First-principles data

formula; symmetry; case; method; remark; ionization potential [eV]; expt.
Sr2BeP2; Cmc21; (100) surface, 3.9 Å film; HSEsol+SOC; -; 4.60; -
MgPb₃S₄(11-20); R-3m; d_slab = 6.1 Å; r2SCAN; -; 4.78; -
ordered Sn₀.₅Ge₀.₅Se₂; C2/c; 2D sheet, thickness 1 layer; HSE06+D3; -; 6.35; -
ordered Sn₀.₅Ge₀.₅Bi₂Te₄; -; Sb on the Bi site (site 1 of 2) in a sheet, doped with 25% antimony; PBEsol; -; 4.89; -
ordered Zr₀.₅Ti₀.₅I₂; -; neutral Ti-on-Zr antisite in a sheet, 36-atom simulation cell; HISS; doubtful; 4.52; -
CdI2-type SiS₂; -; 2D sheet, 2 ML; LDA; -; 6.52; -
ordered In₀.₂Al₀.₈N(100); I-4; d_slab = 3.5 Å; LDA; -; 6.00; -
ordered Cd₀.₆Hg₀.₄S₀.₄Te₀.₆(11-20); R3m; d_slab = 8.8 Å; vdW-DF2; -; 5.40; -
LiPoO2Br; P21/m; (010) surface, 8.2 Å film; r2SCAN; -; 6.65; -
Tl2RuCl2Br4; C2/m; (110) surface, 5.7 Å film; r2SCAN; -; 6.19; -
CaHOF; Pmn21; (100) surface, 8.8 Å film; r2SCAN+rVV10; -; 5.67; -
Cs4BeP2; R-3m; (11-20) surface, 14.9 Å film; r2SCAN+SOC; -; 2.21; -
HfSnSSe₃; Pm; 2D sheet, 2 ML; r2SCAN+D3(BJ); -; 6.22; -
ordered Mg₀.₅Hg₀.₅I(11-20); R-3m; d_slab = 12.3 Å; r2SCAN; -; 5.08; -
H3OBr; R3m; sheet, 1 layer; TASK; doubtful; 8.25; -
Cs₅AgBr₄(110); I4/mmm; d_slab = 7.2 Å; r2SCAN; -; 3.66; -
Ti₂VSn₂S₁₀; C2/m; 2D sheet, 2 ML; HSEsol; doubtful: this k-mesh is coarse for a metal; 6.75; -
AgAlTe₂; -; thin film exposing the (010) face, ~9 Å slab cut parallel to the {110} planes of the cubic parent structure; r2SCAN; -; 4.97; -
Cu₂SnS₃; -; thin film exposing the (010) face, approximately 11 Å thick, indexed in the ordered unit cell, with O on the outermost S sites; HSE06; -; 5.15; -
VCoAs; -; thin film exposing the (110) face, ca. 8 Å thick, in the ordered crystal's own setting; PBEsol; -; 4.82; -
CaSn₂Br₆; C2/m; 2D sheet, 2 ML; HSE06; -; 7.08; -
Cd₃STe₂(11-20); P3m1; d_slab = 4.4 Å; HSE06; -; 6.09; -
LiSn3BiTe5; -; (11-20) film, about 9 Å thick (on the ordered crystal's own axes), with Ge for the outermost Sn; HSE06; -; 4.79; -
SnGe₄Si(100); I-4m2; 4.1-Å-thick slab passivated with hydrogen; LAK; -; 4.84; -
SrGe₂As₂; R-3m; 2D sheet, thickness 1 layer; r2SCAN+rVV10; -; 4.64; -
BeHgS₂(010); Pmn2₁; d_slab = 7.6 Å; HISS; -; 6.25; -
AgAlO₂(110); I-42d; d_slab = 5.2 Å; PBEsol; -; 5.97; -
ordered In₀.₂₅Ga₀.₇₅P₀.₂₅Sb₀.₇₅(010); P1; d_slab = 4.3 Å; HSE06; -; 5.39; -
Fr2Se3; Cmc21; (110) surface, 6.5 Å film; r2SCAN+D3(BJ); -; 3.79; -
Zn5S4Se; I-4m2; (100) surface, 5.7 Å film; r2SCAN; -; 6.05; -
Na₂PdCl₆; -; 2D sheet; OFR2; -; 7.74; -
4H-GaSe; -; 2D sheet, thickness 1 layer; HSE06@PBE; -; 6.24; GaSe (P-6m2): ionisation energy 5.4 eV (ultraviolet photoemission in ultrahigh vacuum)